DFT results

* cubic K₂HfRuO₆ in Fm-3m: MS2 DOS within ~0.2 eV of E_F 0.376 states/eV per atom, spin polarization around the Fermi energy 72.06 %, largest local magnetic moment (spin contribution) 1.193 μ_B
* tetragonal TiIr₂Ga in I4/mmm: hybrid DFT (HSE06) DOS within ~0.2 eV of E_F 0.193 states/eV per atom, average Fermi velocity 9.178 10⁵ m/s
* monoclinic Sc₄GeSe₃ in P2/c, -1% isotropic strain within the (001) plane: PET-MAD-S 1.6 (machine-learned potential) E_strain 1.811 meV atom⁻¹, average in-plane normal stress (+ tensile, − compressive) -1.433 GPa
* monoclinic In₅P₂As₂Sb in C2: GFN1-xTB (tight binding) θ_D^el 189.9 K
* tetragonal ZrIr₂Au in P4/mmm, [001] axis strained uniaxially by +2%: vdW-DF calculated E_gap 0.0 eV
* trigonal LaTiSbO₆ in P312: DFT (r2SCAN) formation enthalpy -2.9 eV per atom
* tetragonal Pt₂CuGa in P4/mmm: mBEEF atomic volume 14 Å³ per atom
* rhombohedral NaScTe₂ in R-3m: MS1 atomic volume 29 Å³ per atom
* tetragonal Sr₂CaRuO₆ in I4/m, -2.4% isotropic strain within the (001) plane: DFT (r2SCAN) atomic volume 13 Å³ per atom
* CrGeAl2 in I4/mmm, +3.6% shear strain between [100] and [001]: DFT (r2SCAN) DOS within ~0.4 eV of E_F 0.385 states/eV per atom, largest local magnetic moment (spin contribution) 2.605 μ_B
* cubic LiZrCoSi in F-43m: hybrid DFT (HSE06) effective mass of electrons 1.20 mₑ
* PtZr3S6Se2 in R-3m, -0.8% uniaxial strain along [0001]: r²SCAN50 calculated minimum direct band gap 3.404 eV
* cubic ScBi (scandium monobismuthide) in Pm-3m: WC DOS within ~0.2 eV of E_F 1.465 states/eV per atom
* monoclinic BeHgZn₈Se₆Te₄ in C2: hybrid DFT (HSE06) calculated E_gap 1.9 eV
* Ca5PdCd4 in P4/mmm: PET-OMAD-S (machine-learned potential) atomic volume 25 Å³ per atom
* AlB2-type NbB2 in P6/mmm, +3.6% biaxial strain in the (10-10) plane, other dimensions held: HSE12s calculated E_gap 0.0 eV [expt.: unstrained NbB2 (P6/mmm): band gap 0 eV (a metal, no gap)]
* Ir2Pt2Ni3Al7 in P4/mmm: DFT (LDA) (remark: doubtful: it includes the strain energy of another functional's geometry) formation enthalpy -0.8 eV per atom
* tetragonal CsTlSe in P4/nmm: DFT-PBEsol atomic volume 37 Å³ per atom
* rhombohedral Cr₃Nb₄N₇ in R-3m, under an applied pressure of 6 GPa: DFT (r2SCAN) (remark: doubtful: two programs disagree under PBEsol) DOS within ~0.4 eV of E_F 0.349 states/eV per atom, spin polarization around the Fermi energy 5.92 %, largest local magnetic moment (spin contribution) 2.900 μ_B
* orthorhombic CoAl₂SO₈ in Cmmm: SevenNet-l3i5 (machine-learned potential) atomic volume 9 Å³ per atom
* monoclinic In₂SeS in P2/m: DFT (LDA) hole conductivity effective mass (directional harmonic mean) 0.271 mₑ
* trigonal BeMn₂Se₂Te in P3m1: MACE-MPA-0 (machine-learned potential) (remark: not the ground state) atomic volume 25 Å³ per atom
* PtCoO₂ delafossite: DFT (r2SCAN) DOS within ~0.2 eV of E_F 0.127 states/eV per atom
* trigonal Nb₄Ta₃Mo₂ in P-3m1: DFT-PBEsol bulk modulus B 210 GPa
* Cd3ZnSeTe3 in P3m1: PET-OMat-S (machine-learned potential) atomic volume 33 Å³ per atom
* monoclinic Pt₆Mn₅Fe in C2/m: MACE-MPA-0 (machine-learned potential) atomic volume 15 Å³ per atom
* bcc metallic silver, [001] axis strained uniaxially by +2.4%: MACE-MPA-0 (machine-learned potential) atomic volume 18 Å³ per atom [expt.: unstrained Ag (Fm-3m): volume 17.06 Å³/atom (diffraction)]
* orthorhombic TaMo₇ in Immm: HISS calculated E_gap 0.0 eV
* tetragonal ScPt₅As in P4/mmm: rMS-RPBEl atomic volume 16 Å³ per atom
* orthorhombic Ga₂Te₅ (digallium pentatelluride) in Cmc2₁, under uniaxial strain of +1.6% in the [100] direction, other dimensions fixed: r²SCAN+D3(BJ) calculated minimum direct band gap 0.913 eV [expt.: Ga2Te5 (I4/m): smallest direct gap 1.36 eV (film, optical absorption corrected for scattering)]
* tetragonal CoPd₄ in I4/m, in the ferromagnetic phase: WC (remark: doubtful: it includes the strain energy of another functional's geometry) formation enthalpy 0.0 eV per atom
* trigonal CdTiSeO₆ in P-31c: mBJ hole conductivity effective mass (directional harmonic mean) 1.826 mₑ